Benchmark for MoAl5 (P6322)

Lattice constant c
- calculated, PBEsol: 8.827 Å
- calculated, PBE: 8.885 Å
- calculated, r2SCAN: 8.827 Å
- measured: 8.86 Å (diffraction)

Volume
- calculated, HSE06: 15.15 Å³/atom
- calculated, mBEEF: 15.01 Å³/atom
- calculated, r2SCAN: 15.13 Å³/atom
- calculated, LDA: 14.8 Å³/atom
- calculated, PET-OMAD-S (machine-learned potential): 15.13 Å³/atom
- calculated, WC: 15.23 Å³/atom
- calculated, BLYP: 16.04 Å³/atom
- calculated, PBEsol: 15.17 Å³/atom
- calculated, PET-OMat-S (machine-learned potential): 15.37 Å³/atom
- calculated, PET-MAD-S 1.6 (machine-learned potential): 15.05 Å³/atom
- calculated, PBE: 15.47 Å³/atom
- calculated, MACE-MPA-0 (machine-learned potential): 15.17 Å³/atom
- calculated, HSE12s: 15.08 Å³/atom
- calculated, rSCAN: 15.11 Å³/atom
- measured: 15.43 Å³/atom (diffraction)

Lattice constant a
- calculated, PBE: 4.912 Å
- calculated, r2SCAN: 4.87 Å
- calculated, PBEsol: 4.879 Å
- measured: 4.912 Å (diffraction)